According to PBE, orthorhombic Fe3Co [Cmmm, #65] has a mean atomic volume of 11.5 A^3/atom. At the MACE-MPA-0 (machine-learned potential) level, trigonal lanthanum lutetium oxide [P3m1, #156] shows a mean atomic volume of 14.7 A^3/atom. At the MACE-MPA-0+D3(BJ) (machine-learned potential) level, GaAl2As3 [Imm2] shows a mean atomic volume of 22.8 A^3/atom. At the rev-vdW-DF2 level, monoclinic MoReS4 [Pm, #6] shows a mean atomic volume of 17.8 A^3/atom. At the MACE-MPA-0 (machine-learned potential) level, trigonal Sn2GeSTe2 [P3m1, #156] shows a mean atomic volume of 29.3 A^3/atom. Experiment gives MnTiO3 (R-3) a volume of 10.89 Å³/atom (diffraction). At the rigid-ion Morse (force field) level, MnTiO3 [R3c] (remark: not the ground state) shows a mean atomic volume of 10.8 A^3/atom. At the PBE level, Sc3InGa2Al2O12 [R3] shows a mean atomic volume of 10.7 A^3/atom. Measurements on ZrO2 (P21/c) find a volume of 11.73 Å³/atom (298 K, diffraction). At the MACE-MPA-0 (machine-learned potential) level, m-zirconia shows a mean atomic volume of 12.3 A^3/atom. According to PBE, tetragonal FeRu [P4/mmm, #123] has a mean atomic volume of 12.3 A^3/atom. At the PET-OMAD-S (machine-learned potential) level, tetragonal Cs5Sr2BiSb2 [I4mm, #107] shows a mean atomic volume of 47.3 A^3/atom. At the r2SCAN level, hexagonal LiSe [P63/mmc, #194] shows a mean atomic volume of 19.3 A^3/atom. According to PBE, tetragonal RuNiSi4 [P4/mmm, #123] has a mean atomic volume of 14.3 A^3/atom.